First-principles data

According to hybrid DFT (HSE06), substitutional rhenium on the ruthenium site (Re_Ru) in Ca2LaO6Ru in No. 148 (1 in 4) (remark: doubtful) has a calculated largest energy gap near the Fermi level of 0.914 eV, a calculated energy separation between the highest filled and lowest empty states of 0.000 eV, a total spin magnetic moment of the cell of 7 Bohr magnetons and a largest local magnetic moment (spin contribution) of 2.059 Bohr magnetons.
At the SCAN level, Cd3Pb4Se8Sn in No. 6 shows a calculated largest energy gap near the Fermi level of 0.395 eV and a calculated energy separation between the highest filled and lowest empty states of 0.395 eV.
At the DD-RSH-CAM level, substitutional nitrogen on the oxygen site (N_O) (site 1 of 3) in silicon dioxide (SiO2) in No. 58 (6.25% N) (remark: doubtful) shows a calculated largest energy gap near the Fermi level of 7.226 eV. In experiments on undoped SiO2 (amorphous, fused silica), the band gap is 9.0 eV (298 K).
At the hybrid DFT (HSE06) level, a neutral Te vacancy (site 5 of 5) in Zn6SeTe5 in Cm (36-atom cell) shows a calculated largest energy gap near the Fermi level of 1.949 eV and a calculated energy separation between the highest filled and lowest empty states of 1.949 eV.
According to DD-RSH-CAM, a neutral Zn-on-Mg antisite (site 1 of 2) in Mg3Zn4O7 in C2/m (28-atom cell) has a calculated largest energy gap near the Fermi level of 5.485 eV and a calculated energy separation between the highest filled and lowest empty states of 5.485 eV.
According to DD-PBE0, MgMoN2 in No. 194 has a calculated largest energy gap near the Fermi level of 1.153 eV and a calculated energy separation between the highest filled and lowest empty states of 1.153 eV.
According to hybrid DFT (HSE06), substitutional silicon on the boron site (Si_B) in BGaP2 in No. 115 (12.5% Si) has a calculated largest energy gap near the Fermi level of 1.299 eV and a calculated energy separation between the highest filled and lowest empty states of 0.000 eV.
At the HISS level, substitutional tin on the aluminum site (Sn_Al) in yttrium monoaluminate perovskite (1 in 8) shows a calculated largest energy gap near the Fermi level of 5.376 eV, a calculated energy separation between the highest filled and lowest empty states of 1.643 eV, a total spin magnetic moment of the cell of 1 Bohr magnetons and a largest local magnetic moment (spin contribution) of 0.262 Bohr magnetons.
According to hybrid DFT (HSE06), Si7Sn5 in No. 25 has a calculated largest energy gap near the Fermi level of 0.359 eV and a calculated energy separation between the highest filled and lowest empty states of 0.359 eV.
At the DSH level, Bi2O6PdSr in No. 146 shows a calculated largest energy gap near the Fermi level of 2.725 eV and a calculated energy separation between the highest filled and lowest empty states of 2.725 eV.
According to hybrid DFT (HSE06), substitutional phosphorus on the sulfur site (P_S) (next to 5 Pb and 1 Sn) in Pb4S5Sn in No. 12 (1 in 15) has a calculated largest energy gap near the Fermi level of 0.234 eV and a calculated energy separation between the highest filled and lowest empty states of 0.000 eV. When undoped Pb0.8Sn0.2S (alloy, Pnma) is measured, the band gap is 1.22 eV (295 K, diffuse reflectance).
According to PBEsol+D3, substitutional germanium on the sulfur site (Ge_S) in orthorhombic AgCNS in No. 58 (1 in 8) has a calculated largest energy gap near the Fermi level of 1.069 eV. Measurements on AgCNS (C2/c) find a band gap of 3.4 eV (powder, nanostructure, diffuse reflectance).
According to DFT (LDA), Mo3Se5Te3W in No. 6 has a calculated largest energy gap near the Fermi level of 0.742 eV and a calculated energy separation between the highest filled and lowest empty states of 0.742 eV.
According to TASK, As3BGaIn in No. 44 has a calculated largest energy gap near the Fermi level of 0.635 eV and a calculated energy separation between the highest filled and lowest empty states of 0.635 eV.
At the DD-RSH-CAM level, the neutral barium vacancy (V_Ba) in BaH4O4P2 in No. 68 (44-atom cell) shows a calculated largest energy gap near the Fermi level of 7.181 eV and a calculated energy separation between the highest filled and lowest empty states of 0.939 eV.
At the hybrid DFT (HSE06) level, substitutional manganese on the aluminum site (Mn_Al) in magnesium aluminum oxide spinel (1 in 16) (remark: doubtful) shows a calculated largest energy gap near the Fermi level of 2.917 eV.
According to HSE06+D3(BJ), alpha-bismuth(III) telluride has a calculated largest energy gap near the Fermi level of 0.714 eV and a calculated energy separation between the highest filled and lowest empty states of 0.714 eV. In experiments on it, the band gap is 0.13 eV (tetradymite-type, 300 K).
According to hybrid DFT (HSE06), the neutral titanium vacancy (V_Ti) (site 1 of 2) in O6PbSrTi2 in No. 2 (40-atom cell) has a calculated largest energy gap near the Fermi level of 1.417 eV, a calculated energy separation between the highest filled and lowest empty states of 1.212 eV, a total spin magnetic moment of the cell of 2 Bohr magnetons and a largest local magnetic moment (spin contribution) of 0.900 Bohr magnetons. When Pb0.5Sr0.5TiO3 (alloy) is measured, the optical gap is 3.55 eV (film).
According to DFT (r2SCAN), Ge substituting for Pb (site 1 of 3) in MgPb3Sn2S6 in P3m1 (1 in 9) has a calculated largest energy gap near the Fermi level of 0.440 eV and a calculated energy separation between the highest filled and lowest empty states of 0.440 eV.
According to DFT (r2SCAN), substitutional selenium on the antimony site (Se_Sb) in P3SbSn2Zn2 in No. 5 (1 in 4) has a calculated largest energy gap near the Fermi level of 0.510 eV and a calculated energy separation between the highest filled and lowest empty states of 0.000 eV.
At the hybrid DFT (HSE06) level, a neutral indium antisite on the aluminum site (In_Al) in ordered In0.75Al0.25Sb in No. 156 (32-atom cell) shows a calculated largest energy gap near the Fermi level of 0.658 eV and a calculated energy separation between the highest filled and lowest empty states of 0.658 eV.
According to hybrid DFT (HSE06), a neutral germanium antisite on the silicon site (Ge_Si) (site 3 of 5) in Ge4Si5Sn3 in No. 6 (24-atom cell) has a calculated largest energy gap near the Fermi level of 0.415 eV and a calculated energy separation between the highest filled and lowest empty states of 0.415 eV.
According to PBEsol0, ilmenite-type zinc metagermanate has a calculated largest energy gap near the Fermi level of 5.006 eV and a calculated energy separation between the highest filled and lowest empty states of 5.006 eV.
At the hybrid DFT (HSE06) level, Co substituting for Cu in spinel GeCu2O4 in I41/amd (1 in 8) (remark: not the ground state) shows a calculated largest energy gap near the Fermi level of 2.841 eV, a calculated energy separation between the highest filled and lowest empty states of 2.841 eV, a total spin magnetic moment of the cell of 10 Bohr magnetons and a largest local magnetic moment (spin contribution) of 2.655 Bohr magnetons.
At the hybrid DFT (HSE06) level, Se substituting for Ga (site 1 of 2) in hexagonal Ga2S3 in P61 (1 in 12) shows a calculated largest energy gap near the Fermi level of 1.379 eV, a calculated energy separation between the highest filled and lowest empty states of 0.763 eV, a total spin magnetic moment of the cell of 1 Bohr magnetons and a largest local magnetic moment (spin contribution) of 0.249 Bohr magnetons. When undoped Ga2S3 (Cc) is measured, the band gap is 3.4 eV.
According to DD-r2SCANH, substitutional zinc on the niobium site (Zn_Nb) in ilmenite-type LN (12.5% Zn) (remark: doubtful) has a calculated largest energy gap near the Fermi level of 3.068 eV. In experiments on undoped LiNbO3 (R3c), the optical gap is 3.78 eV (single crystal, indirect, non-reduced crystal, optical absorption).
At the hybrid DFT (HSE06) level, substitutional carbon on the selenium site (C_Se) in α-germanium monoselenide in No. 62 (1 in 16) shows a calculated largest energy gap near the Fermi level of 1.238 eV and a calculated energy separation between the highest filled and lowest empty states of 1.238 eV. In the lab, undoped GeSe (Pnma) shows a band gap of 1.0 eV (single crystal, optical absorption).
According to hybrid DFT (HSE06), K2Na2SSe in P4mm has a calculated largest energy gap near the Fermi level of 3.206 eV and a calculated energy separation between the highest filled and lowest empty states of 3.206 eV.
At the optB88-vdW level, a neutral gallium antisite on the aluminum site (Ga_Al) (site 5 of 5) in Al5As6Ga2P in No. 8 (28-atom cell) shows a calculated largest energy gap near the Fermi level of 1.417 eV and a calculated energy separation between the highest filled and lowest empty states of 1.417 eV.
At the hybrid DFT (HSE06) level, a neutral O vacancy in SnB2TiO6 in R-3 (40-atom cell) shows a calculated largest energy gap near the Fermi level of 1.880 eV and a calculated energy separation between the highest filled and lowest empty states of 1.880 eV.
At the hybrid DFT (HSE06) level, Ge substituting for Bi in Na2TaBiO6 in R3 (1 in 4) shows a calculated largest energy gap near the Fermi level of 2.116 eV and a calculated energy separation between the highest filled and lowest empty states of 0.000 eV.
At the hybrid DFT (HSE06) level, a neutral argon interstitial (Ar_i) in AuHgKS2 in No. 2 (30-atom cell) shows a calculated largest energy gap near the Fermi level of 2.641 eV and a calculated energy separation between the highest filled and lowest empty states of 2.641 eV.